Simulation summary

Cu (I4/mmm, #139)
functional: PBE
atomic volume: 12.1 Å³ per atom
observed: Cu (Fm-3m): volume 11.79 Å³/atom (293 K, diffraction)